formula, symmetry, case, theory, remark, result, experiment
CuBiOTe, P4/nmm, "Sb substituting for Te, 1 in 8", DFT-PBE, -, density of states within about 0.4 eV of the Fermi level 0.180 states/eV per atom, -
HfZrNi2Sn2, R3m, "V_Ni[0] defect (next to 1 Hf, 4 Sn and 3 Zr), 24-atom simulation cell, with respect to the elemental phases", LAK, doubtful: it includes the strain energy of another functional's geometry, formation energy 1.68 eV, -
Al5InAs6, Cm, -, DFT-PBEsol, -, calculated band gap 1.33 eV, -
HfTiNbN3, I4mm, -, r2SCAN+rVV10, -, density of states within about 0.4 eV of the Fermi level 0.331 states/eV per atom, -
Au2ZnSnTe4, I-42m, "Bi_Sn defect, 1-in-4 replacement", PET-MAD-S 1.6 (machine-learned potential), -, substitution energy 0.65 eV, -
CoSe, P6_3/mmc, "(10-10) facet, t_film = 12.3 Å", DFT-PBEsol, -, work function 4.92 eV, -
covellite CuS, P63/mmc, "neutral S vacancy (5-fold site), 36-atom cell, S-rich", DFT-r2SCAN, doubtful: it includes the strain energy of another functional's geometry, formation energy 3.38 eV, -
CuRh2S4, I4_1/amd, "Ga_Cu defect, 1-in-4 replacement", DFT-PBE, doubtful, density of states within about 0.4 eV of the Fermi level 0.302 states/eV per atom, -
rhombohedral In2O3, -, "Ce_In defect, 12.5% Ce substitution", DFT-PBEsol, -, lattice constant a 5.582 Å; lattice constant c 14.68 Å; mean distance from the doped site to its 6 nearest neighbours 2.316 Å; change in volume per atom 3.858 %, -
In2GaSb3, P3m1, "(11-20) facet, t_film = 6.8 Å", DFT (LDA), doubtful: the gap is so narrow that the bands may be crossed or inverted, calculated band gap 0.13 eV, -
ScZrRu3Ni3, P-4m2, "Fe substituting for Ru (next to 4 Ni, 4 Ru and 4 Zr), 16.7% Fe", DFT-PBEsol, -, density of states within about 0.4 eV of the Fermi level 1.069 states/eV per atom; spin polarisation near the Fermi level -0.58 %; net spin moment of the cell 1.578 μB; largest spin moment on one atom 1.874 μB, -
ZrSnS2Se2, P3m1, "Se_S[0] defect (next to 3 Zr), supercell of 24 atoms", PBE+D3(BJ), -, mean outward shift of the defect site's first shell of neighbours 0.029 Å; largest shift of a host atom 0.034 Å, -
ordered GeSe0.25S0.75, R3m, -, rVV10, -, transverse speed of sound in a polycrystal 2.295 km/s; elastic Debye temperature 268.3 K, -
Mn2V2O7, C2/m, "(110) facet, t_film = 5.0 Å", DFT-PBEsol, -, electron affinity 4.89 eV, "Mn2V2O7 (phase not stated): electron affinity = 3.9 eV (intrinsically n-doped film, UPS and optical gap)"
In2Ga2P3As, Cmm2, -, DFT-PBE, -, calculated widest gap near the Fermi level 0.417 eV; calculated gap between filled and empty levels 0.417 eV, -
Mg2ZnCl6, -, "S_Cl defect (next to 1 Mg and 2 Zn) in a sheet, 1-in-18 replacement", DFT-PBE, -, substitution energy 2.63 eV, -
ScAlO3, C2/m, "(001) facet, t_film = 12.8 Å", DFT (LDA), -, electron affinity 2.68 eV, -
CaAg, Cmcm, -, DFT (LDA), doubtful: it includes the strain energy of another functional's geometry, formation energy -0.33 eV per atom, formation enthalpy = -56 kJ/mol (by solution calorimetry)
SnGe2Te3, Cm, "(010) surface, 4.3 Å film", DFT-PBE, -, ionization potential 4.62 eV, -
Fe7Co4Ni3, P4/mmm, "Mn_Fe defect (site 1 of 4), 7.14% Mn substitution", DFT-PBE, -, lattice constant a 2.747 Å; lattice constant c 21.53 Å; mean distance from the doped site to its 12 nearest neighbours 2.574 Å; change in volume per atom 0.762 %, -
Sc2Ge2S5, P-3m1, "sheet, 1 layer", HSE03, -, ionization potential 6.22 eV, -
Hf3Fe3Pb2Ge, P-6, -, SevenNet-0 (machine-learned potential), -, formation energy -0.08 eV per atom, -
Na2TaNbO6, R3, -, HSEsol, -, calculated band gap 4.06 eV, -
Mg4I7Br, P3m1, -, PET-OMAD-S+D3(BJ) (machine-learned potential), -, volume 30.3 Å³ per atom, -